tetragonal RbCoF₄ (P4/mmm) was studied in hybrid DFT (HSE06), where its volume equals 16.0 Å³/atom.
Within hybrid DFT (HSE06), TlAuI2 (P42/m) is found to have a volume of 55.1 Å³/atom.
monoclinic I₂O₅ (iodic anhydride) (Pc) was studied in r2SCAN+D4, where its volume equals 15.7 Å³/atom.
KBrF4 (I4/mcm) was studied in DFT (PBE), where its volume equals 19.0 Å³/atom. In the lab, KBrF4 (I4/mcm) shows a volume of 17.61 Å³/atom (diffraction).
Within r2SCAN+rVV10, tetragonal Li₂Mn₂OSe₂ (I4/mmm) is found to have a volume of 16.1 Å³/atom.
Within r2SCANh, tetragonal SrHfO3 (I4/mcm) is found to have a volume of 13.6 Å³/atom.
BeB2 (F-43m) was studied in DFT (r2SCAN), where its volume equals 6.7 Å³/atom.
monoclinic Mg₂In₂Se₅ (C2) was studied in DFT (r2SCAN), where its volume equals 28.5 Å³/atom.
orthorhombic RbU₂O₆ (Cmcm) was studied in DFT (r2SCAN), where its volume equals 18.5 Å³/atom.
Within DFT (PBE), cubic Ba₂PdTeO₆ (Fm3̄m) is found to have a volume of 14.5 Å³/atom.
monoclinic Rb₂FeScO₄ (Pc) was studied in r2SCAN+rVV10, where its volume equals 17.9 Å³/atom.
hexagonal Tm₂NiAs₂ (P6₃/mmc) was studied in DFT (PBE), where its volume equals 20.0 Å³/atom. Experiment gives it a volume of 19.85 Å³/atom (diffraction).